crystal; symmetry; system; experiment; method; remark; result
Sc3InN4; C2/m; +1.5% biaxial strain in the (001) plane; -; GGA-PBE; -; mean electron effective mass 0.53 m_e
NbTi3O8; C2/m; -; -; GFN1-xTB (tight binding); -; volume 9.4 Å³/atom
Mn3Fe4Co; C2/m; -1% uniaxial strain along [100]; -; GGA-PBEsol; -; "lattice constant a 7.791 Å; lattice constant b 5.571 Å; lattice constant c 5.562 Å; density 8.592 g/cm³; mean distance to the nearest neighbour 2.394 Å; shortest distance from Fe to its first shell of neighbours 2.394 Å"
spinel MgAl2S4; -; +1% biaxial strain in the (001) plane; MgAl2S4 (Pnma): optical gap = 4.33 eV (at 13 K, by optical absorption, on a single crystal); r²SCAN; -; calculated band gap 2.89 eV
TiWN; P3m1; on the lattice of TiWC; -; GGA-PBEsol; -; "resistivity times mean free path, ρλ (in the basal plane) 10.17 10⁻¹⁶ Ω m²; resistivity times mean free path, ρλ (along c) 9.089 10⁻¹⁶ Ω m²"
SnGe2SiO8; P2; -; -; SevenNet-l3i5 (machine-learned potential); without LO-TO splitting; highest zone-center phonon frequency 773 cm-1
B2 FeAl; -; +2% uniaxial strain along [001]; unstrained FeAl (Pm-3m): ordered moment = 0 μB (for Fe); LDA; -; "density of states within about 0.2 eV of the Fermi level 1.105 states/eV per atom; mean Fermi velocity 3.141 10⁵ m/s; spin polarisation near the Fermi level -66.08 %; largest spin moment on one atom 0.696 μB"
TaNbC2; R-3m; -; -; PET-OMat-S (machine-learned potential); -; energy relative to the P-3m1 structure -6.48 meV/atom
TlBiOSe; C2/m; -; -; LDA; doubtful: it includes the strain energy of another functional's geometry; formation energy -0.65 eV/atom
Ga3AlP2As2; Pm; +1.6% biaxial strain in the (001) plane; -; PET-OMAD-S+D3(BJ) (machine-learned potential); -; "energy relative to the unstrained cell 5.093 meV/atom; mean in-plane stress, positive in tension 2.435 GPa"
Sb4SSe5; -; 2D sheet; -; r²SCAN; -; ionization energy 5.45 eV
AuBe; R-3m; -; -; GGA-PBE; -; "density of states within about 0.2 eV of the Fermi level 0.304 states/eV per atom; energy relative to the P213 structure 262.8 meV/atom"
YMn6Sn6; P6/mmm; on the lattice of ZrMn6Sn6; -; r²SCAN; -; net magnetic moment 1.07 μB/atom
In2AlAs3; Pm; -; -; GGA-PBE; doubtful: it includes the strain energy of another functional's geometry; formation energy -0.31 eV/atom
Sn4S2SeTe; C2/m; +1% biaxial strain in the (100) plane; -; GGA-PBEsol; -; volume 26.1 Å³/atom
PbSi; Fm-3m; -; -; GGA-PBE; -; calculated band gap 0.00 eV
corderoite (Hg3S2Cl2); -; -; volume = 25.52 Å³/atom (diffraction); GGA-PBE; -; volume 27.8 Å³/atom
Ge2N2O; Cmc21; +1% biaxial strain in the (001) plane; unstrained Ge2N2O (Cmc21): volume = 13.68 Å³/atom (diffraction); GGA-PBEsol; -; volume 14.1 Å³/atom
InGa3Al2N6; Cm; +2% biaxial strain in the (001) plane; -; GGA-PBE; -; "energy relative to the unstrained cell 9.078 meV/atom; mean in-plane stress, positive in tension 5.913 GPa"
CdZnTe2; R-3m; -; -; LDA; -; formation energy -0.21 eV/atom
LiPd; P-6m2; -; -; WC+SOC; -; "density of states within about 0.2 eV of the Fermi level 0.322 states/eV per atom; mean Fermi velocity 7.457 10⁵ m/s"
CuGeO2; P4mm; at 1 GPa; -; LDA; -; "density of states within about 0.2 eV of the Fermi level 0.301 states/eV per atom; mean Fermi velocity 4.181 10⁵ m/s"
Ga2AlInAs3Sb; Pmm2; -; -; GFN1-xTB (tight binding); -; volume 24.6 Å³/atom
SnSi3; P-3m1; -; -; GFN1-xTB (tight binding); -; volume 24.1 Å³/atom
Ba2Ag2CTe; P-6m2; -; -; PW91; -; calculated band gap 0.00 eV
CdZnSSe; R3m; +0.5% biaxial strain in the (0001) plane; -; GGA-PBEsol; -; strain normal to the (0001) plane -0.365 %
TiS2; -; 2D sheet; -; GGA-PBE; -; mean in-plane Young's modulus of the sheet 70.39 N/m
HfWO5; Pmn21; -; -; PET-MAD-S 1.6 (machine-learned potential); -; volume 14.2 Å³/atom
Co2AgPd; P2/m; no spin; -; GGA-PBEsol; -; volume 12.9 Å³/atom
cubic SrTiO3; Pm-3m; -; volume = 11.91 Å³/atom (diffraction); vdW-DF; -; volume 12.6 Å³/atom
NaNO2; Imm2; +1% uniaxial strain along [010]; unstrained NaNO2 (Imm2): volume = 13.83 Å³/atom (diffraction); PBEsol+D3; -; volume 12.9 Å³/atom
MgGeO3; P4mm; -; -; vdW-DF; -; mean electron effective mass 0.24 m_e